When Be2Hg8Se6Te3S (C2) is calculated with DFT-r2SCAN, the volume is 28.2 Å³ per atom.
We ran DFT-r2SCAN on Li2SiS3 (Cmc21) and found that its volume is 19.7 Å³ per atom.
We ran vdW-DF-C09 on Cd2Si2PAs3 (C2) and found that its volume is 23.2 Å³ per atom.
When B1 zinc selenide is calculated with r²SCAN+SOC, the volume is 18.8 Å³ per atom. Measurements on ZnSe (F-43m) find a volume of 22.76 Å³/atom (diffraction).
When Rb2CaZn2SeS3 (Cm) is calculated with DFT-PBEsol, the volume is 25.0 Å³ per atom.
We ran PET-OMAD-S (machine-learned potential) on Ca3PBrCl2 (P4/mmm) and found that its volume is 26.2 Å³ per atom.
When Mo4AsP7 (P1) is calculated with PET-OMat-S (machine-learned potential), the volume is 15.1 Å³ per atom.
We ran SevenNet-l3i5 (machine-learned potential) on α-Sr2VO4 (I4/mmm) and found that its volume is 14.0 Å³ per atom. Measurements on Sr2VO4 (I4/mmm) find a volume of 13.22 Å³/atom (diffraction).
When Ru3Co2Ni2 (Cm) is calculated with MACE-MPA-0 (machine-learned potential), the volume is 12.4 Å³ per atom.
When Rh2NiAl3 (P4/mmm) is calculated with DFT-PBEsol, the volume is 12.7 Å³ per atom.
We ran PET-OMat-S (machine-learned potential) on FeBiO4 (Cmmm) and found that its volume is 12.7 Å³ per atom.
When PdRh4Pt3Ag4 (Cm) is calculated with DFT-HSE06, the volume is 15.3 Å³ per atom.
When RbK2Cl3 (Immm) is calculated with PET-OMAD-S (machine-learned potential), the volume is 31.9 Å³ per atom.
We ran DFT-r2SCAN on CaAuSb (P63mc) and found that its volume is 25.3 Å³ per atom. Experimentally, CaAuSb (P63/mmc) has a volume of 23.85 Å³/atom (diffraction).
We ran DFT-PBEsol on VSn (I4/mmm) and found that its volume is 18.6 Å³ per atom.
When NiAgCu2Al6 (Cm) is calculated with PET-OMat-S (machine-learned potential), the volume is 15.3 Å³ per atom.
When Mg2La4Ir5RhGa8 (I-42m) is calculated with PET-OMAD-S (machine-learned potential), the volume is 19.2 Å³ per atom.
We ran DFT-HSE06 on gamma′-Ni3Al (Pm-3m) (remark: doubtful) and found that its volume is 11.1 Å³ per atom.
We ran r²SCAN+rVV10 on CaMnCl4 (P2/m) and found that its volume is 24.9 Å³ per atom.
We ran DFT-HSE06 on orthorhombic antiperovskite Sr3SiO and found that its volume is 25.6 Å³ per atom. In experiments on Sr3SiO (Pnma), the volume is 25.54 Å³/atom (diffraction).
We ran r²SCAN+SOC on La2Al2Ge (Cmcm) and found that its volume is 25.9 Å³ per atom.
When V2Pt3 (I4/mmm) is calculated with DFT-PBEsol, the volume is 14.0 Å³ per atom.
We ran MACE-MPA-0 (machine-learned potential) on Fe2Rh8Zn2Sn3Pb (I4/mmm) and found that its volume is 15.5 Å³ per atom.
We ran DFT-r2SCAN on Cu2ZnGeSe4 (copper zinc germanium selenide) (Fmm2) and found that its volume is 21.8 Å³ per atom. In experiments on Cu2ZnGeSe4 (I-42m), the volume is 21.73 Å³/atom (diffraction).